Compound, Symmetry, System, expt., Method, Remark, Result
Ca2BiTaO6, P21/c, at 8 GPa, -, DFT-PBE, -, atomic volume 13.5 Å³/atom
CrY2CaO6, R-3, "-3% biaxial strain parallel to (0001), zero out-of-plane strain", -, DFT-PBEsol, -, average DOS within approximately ±0.2 eV of the Fermi level 0.546 states/eV per atom; spin polarization near E_F 100 %; maximum local spin moment 1.830 Bohr magnetons; E_strained − E_unstrained 28.95 meV per atom; half-trace of the in-plane stress tensor (compression negative) -12.97 GPa
ordered Ge1.5Si1.5N4, P-6, "biaxial ε_∥ = +1.5%, (0001) plane", -, DFT-PBEsol, -, out-of-plane strain ε_⊥ for the (0001) orientation -0.594 %
ordered Cs0.5Rb0.5H, R-3m, -, -, PBE+D3, -, Voigt–Reuss–Hill shear modulus 7.61 GPa; VRH Young's modulus 18.06 GPa; c11 19.16 GPa; c12 4.46 GPa; c13 5.21 GPa
LiAsCr4O8, I-4m2, "biaxial ε_∥ = -1%, (001) plane", -, DFT-PBEsol, -, net spin moment 0.00 Bohr magnetons per atom
Hf2PbSnO6, Amm2, -, -, DFT (LDA), -, atomic volume 13.7 Å³/atom
Ag2ClF, P4/mmm, -, -, r2SCANh, -, calculated band gap E_g 1.59 eV
ordered SnTe1.5S0.5, Cm, "biaxial ε_∥ = +1.5%, (010) plane", -, LAK, -, average DOS within approximately ±0.4 eV of the Fermi level 0.256 states/eV per atom
Ti2Zr2HfN5, R3m, "+1.5% biaxial strain parallel to (0001), zero out-of-plane strain", -, DFT-PBE, -, average DOS within approximately ±0.2 eV of the Fermi level 0.389 states/eV per atom
Cs6CoZnCl10, I-42m, "-2.4% uniaxial strain along [110], other dimensions held", -, PET-OMat-S (machine-learned potential), -, E_strained − E_unstrained 1.225 meV per atom; uniaxial normal stress (compression negative) -0.467 GPa
Ga5InN2As4, Pm, -, -, PET-OMAD-S (machine-learned potential), -, Debye temperature from elastic constants 341.5 K
Mg2BaSb2, P-3m1, -, -, GW (G₀W₀@PBEsol), -, calculated band gap E_g 1.44 eV
LaSi2NbO8, I-4m2, "biaxial ε_∥ = +0.8%, (100) plane", -, CHGNet 0.3.0+D3(BJ) (machine-learned potential), -, E_strained − E_unstrained 1.873 meV per atom; half-trace of the in-plane stress tensor (compression negative) 3.148 GPa
MnCoNi2, Pmmm, -2% uniaxial strain along [100], -, DFT-PBEsol, -, atomic volume 10.5 Å³/atom
AsTaF8, Cmmm, at p = 2 GPa, -, HSE06@PBE, -, calculated band gap E_g 4.22 eV
Sr2HfZrO6, C2/m, -, -, MACE-MPA-0+D3(BJ) (machine-learned potential), -, K_0 159 GPa
PtLaSi, I41md, -, -, DFT-PBE, -, atomic volume 22.6 Å³/atom
CrCa3N3, P63/m, at p = 5 GPa, -, DFT-r2SCAN, -, maximum local spin moment 0.518 Bohr magnetons
GaInNSb, P3m1, "biaxial ε_∥ = +0.5%, (0001) plane", -, DFT (LDA), -, average DOS within approximately ±0.2 eV of the Fermi level 0.210 states/eV per atom
AlTaCl8, P2, -, -, DFT (LDA), doubtful, effective mass of electrons 2.96 m_e
ordered SnS1.5Se0.5, -, "2D sheet, uniaxial strain of +6% parallel to the shortest primitive vector", -, DFT-r2SCAN, -, E_strained − E_unstrained 26.48 meV per atom; uniaxial stress (tension positive) 3.311 N/m
TiRu2SrO6, P4/mmm, -, -, DFT-r2SCAN, -, atomic volume 11.6 Å³/atom
2H-Si0.5Ge0.5, -, "+2.4% [11-20] uniaxial strain, lateral dimensions fixed", "Si0.5Ge0.5 (diamond-type random alloy, Fd-3m): highest zone-centre phonon 490 cm⁻¹ (film, 300 K, Raman scattering)", GFN1-xTB (tight binding), without LO-TO splitting, highest phonon wavenumber at q = 0 (without LO–TO splitting) 320 cm⁻¹
HfSSe, -, 2D sheet, -, DFT-PBE, -, ionization potential 5.83 eV